Computed values

Calculations on trigonal AuB$_6$N$_4$ [P$\bar{3}$, no. 147] with r²SCAN yield an atomic volume of 10.1 Å³ per atom.

With GGA-PBEsol, we obtain for the monoclinic Sm$_4$RhSn$_4$ (20$\bar{1}$) surface [C2/m, no. 12] a γ$_{surf}$ of 0.81 J m⁻².

With r²SCAN, we obtain for the monoclinic Rh$_5$Si$_4$ (20$\bar{1}$) surface [P2$_1$/m, no. 11] a γ$_{surf}$ of 1.95 J m⁻².

Calculations on Cu2InGaO4 [P-3m1] with r²SCAN yield an atomic volume of 12.3 Å³ per atom.

With HSE, we obtain for tetragonal Lu$_2$UTiO$_8$ [I$\bar{4}$, no. 82] a total magnetic moment per atom of 0.00 μB per atom.

With r²SCAN+rVV10, we obtain for the (10-14) surface of PtOsP8F24 [R3m] a γ$_{surf}$ of 0.11 J m⁻².

Calculations on tetragonal YNiSb$_2$ [P4/nmm, no. 129] with r²SCAN yield a mass density of 7.28 g/cc, an E$_{hull}$ (compound itself excluded from the hull) of 74 meV/atom, an energy of cohesion of 4.21 eV/atom and a DOS at the Fermi level of 0.56 per eV per atom.

With r²SCAN, we obtain for tetragonal TiFeNi$_4$Al$_2$ [P4/mmm, no. 123] a G-modulus of 71 GPa and an elastic modulus (E) of 187 GPa.

Calculations on tetragonal Ba$_2$TaNbO$_5$N [P4/nmm, no. 129] with r²SCAN yield a total magnetic moment per atom of 0.00 μB per atom.

With GGA-PBEsol, we obtain for the (100) surface of Ta3AlSi5 [C2] an E$_{vac}$ − E$_F$ of 4.32 eV.

Calculations on triclinic LiAcMo$_6$Se$_6$S$_2$ [P1, no. 1] with DD-RSH-CAM with spin-orbit coupling yield a calculated E$_{gap}$ of 1.38 eV.

Calculations on Mg5PtV12O36 [C2/m] with r²SCAN yield a mass density of 4.18 g/cc, an E$_{hull}$ (compound itself excluded from the hull) of 29 meV/atom and an energy of cohesion of 5.74 eV/atom.

Calculations on tetragonal LiGaAl$_2$O$_2$N$_2$ [P$\bar{4}$m2, no. 115] with a calculation of effective masses (r²SCAN on HSE06's structure, without spin-orbit coupling) yield a splitting between the spin-up and spin-down conduction band minima of 0.00 eV, a CB to CB+1 separation ΔE at the CBM k-point of 1.18 eV, a minimum splitting between the top two valence bands near the VBM of 0.00 eV, a minimum eigenvalue of the hole effective-mass tensor of 0.87 m_0, a splitting between the spin-up and spin-down valence band maxima of 0.00 eV and a VB1–VB2 splitting at the VBM of 0.00 eV.

Calculations on the monoclinic Sc$_8$WN$_{10}$ (10$\bar{1}$) surface [C2/m, no. 12] with r²SCAN yield a γ$_{surf}$ of 1.36 J m⁻².

Experimentally, CuAlS2 (I-42d) has a volume of 18.57 Å³/atom (diffraction). Calculations on CuAlS2 [P-4m2] with r²SCAN yield an atomic volume of 18.3 Å³ per atom.

Calculations on monoclinic Li$_3$In$_{17}$N$_{18}$ [Cm, no. 8] with HSE yield a calculated smallest direct gap of 0.82 eV.

With r²SCAN, we obtain for the monoclinic Mo$_5$Re (001) surface [P2$_1$/m, no. 11] (slab: large) a ΔE_H$_2$O* (r2SCAN) of -0.85 eV, a ΔE_NH$_3$* (r2SCAN) of -1.15 eV and an adsorption energy of H$_2$O relative to that of NH$_3$ at the r²SCAN level of 0.30 eV.

With the study of doping limits (r²SCAN+rVV10, against HSE06's band edges), we obtain for orthorhombic ordered In$_{0.8}$Ga$_{0.2}$Te [Cmcm, no. 63] a p-type doping limit above the VBM of -0.61 eV and an n-type pinning energy below the CBM of -0.28 eV.

With r²SCAN, we obtain for the tetragonal LiTa$_3$Ru$_4$ (314) surface [I4/mmm, no. 139] a γ$_{surf}$ of 2.91 J m⁻².

With r²SCAN, we obtain for cubic Sc$_3$Co$_4$Al$_8$ [Fm$\bar{3}$m, no. 225] a mass density of 4.47 g/cc, an E$_{hull}$ (compound itself excluded from the hull) of 21 meV/atom, an energy of cohesion of 4.50 eV/atom and a DOS at the Fermi level of 0.43 per eV per atom.

Calculations on the (100) surface of ZrNbC2 [I41/amd] with r²SCAN yield an E$_{vac}$ − E$_F$ of 3.34 eV.

Calculations on a neutral Ag vacancy in Zr3AgHg2 [Cmmm] (Ag-rich) with r²SCAN yield an E$_f$ of 1.50 eV.

Calculations on tetragonal CsYIr$_4$Ge$_4$ [P4/mmm, no. 123] with r²SCAN+rVV10 yield a mass density of 10.17 g/cc, an E$_{hull}$ (compound itself excluded from the hull) of 27 meV/atom, an energy of cohesion of 5.74 eV/atom and a DOS at the Fermi level of 0.38 per eV per atom.

With r²SCAN, we obtain for orthorhombic TiV$_2$Tc$_2$Ru [Cmmm, no. 65] an E$_f$ of -0.54 eV/atom.